Computed values

| Compound | Symmetry | Theory | Remark | Result | experiment |
|---|---|---|---|---|---|
| Zn2Rh4ZrGe | P4/mmm, no. 123 | DFT (r2SCAN) | - | ρλ along the worst axis 38.7 ×10⁻¹⁶ Ω m² | - |
| Cu2C5NH4SBr | Pc | DFT (r2SCAN) | - | m_h at 8° to [100] 0.50 mₑ; hole effective mass at 8° from the c* axis 2.2 mₑ; hole mass along the b-axis 24 mₑ | - |
| Sn2Cu2Eu | C2/m, no. 12 | DFT (r2SCAN) | - | C46 8.7 GPa | - |
| InMgGe | P-62m, no. 189 | DFT (r2SCAN) | - | In NQCC (absolute value) 49.2 MHz; highest pure quadrupole resonance frequency of indium 7.65 MHz | - |
| Ir2Ca2Si2B | C2/m, no. 12 | DFT (r2SCAN) | - | plasma frequency 3.21 eV; rms electron group velocity at E_F 5.75 ×10⁵ m/s; electrical resistivity times electron MFP 29.3 ×10⁻¹⁶ Ω m²; lowest Drude plasma frequency 1.98 eV; maximum plasma frequency 3.83 eV; product of bulk resistivity and mean free path (ρ_0λ) along the optimal axis 22.5 ×10⁻¹⁶ Ω m² | - |
| Rb2MnSe2S | P-1 | r²SCAN+rVV10 | - | formation energy relative to the convex hull 113 meV/atom; cohesive energy of the solid 3.32 eV atom⁻¹; D_calc 3.68 g/cm^3 | - |
| Tl2NaAsCl6 | R-3, no. 148 | r²SCAN+rVV10 | - | formation energy relative to the convex hull 30 meV/atom; cohesive energy of the solid 2.93 eV atom⁻¹; D_calc 4.51 g/cm^3; SOC-corrected formation energy -1.215 eV atom⁻¹ | - |
| ZnAuSr2 | P21/m, no. 11 | DFT (r2SCAN) | metallic, and in good metals electrons carry most of the heat | B/G ratio 2.49; longitudinal elastic wave velocity (v_l) 2.92 km s⁻¹; shear wave velocity 1.49 km s⁻¹; mean sound velocity v_m 1.67 km s⁻¹; Debye temperature θ_D 159 K; lower limit of lattice thermal conductivity 0.34 W m-1 K-1 | - |
| Rb2H7P3O9 | P-1, no. 2 | DFT (r2SCAN) | - | mean Bader charge on rubidium atoms 0.91 e; mean Bader charge on hydrogen atoms 0.13 e; mean Bader charge on phosphorus atoms 3.66 e; mean Bader charge on oxygen atoms -1.52 e | - |
| Sn3Rh4ScLa2 | P-4m2, no. 115 | DFT (r2SCAN) | - | reflection dip wavelength λ_dip 670 nm; dip reflectance 46 % | - |
| CaLaPtGa | Amm2 | DFT (r2SCAN) | - | real permittivity ε′ at 633 nm -7.5; imaginary part of the relative permittivity at 633 nm 12 | - |
| PdSc2Si3 | Cm, no. 8 | DFT (r2SCAN) | - | small-sphere absorption in water over the 400–700 nm range 14 μm²/μm³; small-sphere absorption in water over the 700–1350 nm range 4.8 μm²/μm³ | - |
| Au3LaGe2 | C2/m, no. 12 | DFT (r2SCAN) | - | ρλ along the worst axis 50.8 ×10⁻¹⁶ Ω m² | - |
| C24H32N6O2S4 | P-1, no. 2 | r²SCAN+rVV10 | - | formation energy relative to the convex hull 210 meV/atom; cohesive energy of the solid 4.59 eV atom⁻¹; D_calc 1.39 g/cm^3 | - |
| Ru3NbTa2 | Pmma, no. 51 | DFT (r2SCAN) | - | per-atom electron population of the occupied Ta(5d) states 3.8; occupied Ta 5d band centre relative to E_F -3.05 eV; per-atom electron population of the occupied Nb(4d) states 4.0; occupied Nb 4d band centre relative to E_F -3.60 eV; per-atom electron population of the occupied Ru(4d) states 7.3; occupied Ru 4d band centre relative to E_F -3.25 eV | - |
| europium calcium oxyborate (Ca4EuO(BO3)3) | Cm, no. 8 | DFT (r2SCAN) | - | B/G ratio 2.46; longitudinal elastic wave velocity (v_l) 6.59 km s⁻¹; shear wave velocity 3.39 km s⁻¹; mean sound velocity v_m 3.79 km s⁻¹; Debye temperature θ_D 486 K; lower limit of lattice thermal conductivity 1.4 W m-1 K-1 | - |
| C16H18CdN12O2S2 | P-1, no. 2 | r²SCAN+rVV10 | - | first-neighbor distance r(O–H) 0.98 Å; first-neighbor distance r(N–H) 1.01 Å; first-neighbor distance r(C–H) 1.08 Å; first-neighbor distance r(C–N) 1.18 Å; first-neighbor distance r(C–S) 1.63 Å; first-neighbor distance r(Cd–N) 2.28 Å | - |
| SnZnTi2 | I4/mmm, no. 139 | DFT (r2SCAN) | - | formation enthalpy -0.3 eV atom⁻¹ | - |
| Rh7Y3P2 | Cmmm, no. 65 | DFT (r2SCAN) | - | bulk modulus 168 GPa | - |
| Pb2Tl2Se3 | C2/m, no. 12 | r²SCAN+rVV10 | - | first-neighbor distance r(Pb–Se) 2.79 Å; first-neighbor distance r(Tl–Se) 3.01 Å | - |
| LiRb2BO3 | C2, no. 5 | DFT (r2SCAN) | - | formation energy relative to the convex hull 0.0 meV/atom; cohesive energy of the solid 4.73 eV atom⁻¹; D_calc 3.73 g/cm^3 | - |
| AlCo6Y12 | Im-3, no. 204 | DFT (r2SCAN) | - | electric field gradient (EFG) V_zz at yttrium nuclei 3.89 ×10²¹ V/m²; η of the EFG at Y 0.97; electric field gradient (EFG) V_zz at cobalt nuclei -4.85 ×10²¹ V/m²; η of the EFG at Co 0.94; Co NQCC (absolute value) 49.3 MHz; highest pure quadrupole resonance frequency of cobalt 9.57 MHz | - |
| Zr2O | Pnnm, no. 58 | DFT (r2SCAN) | - | ρλ along the worst axis 29.0 ×10⁻¹⁶ Ω m² | - |
| chromium niobate (CrNbO4) | C2/m, no. 12 | hybrid DFT (HSE06) | - | calculated band gap 3.7 eV | CrNbO4 (alloy, P42/mnm): band gap 2.39 eV (UV-vis diffuse reflectance) |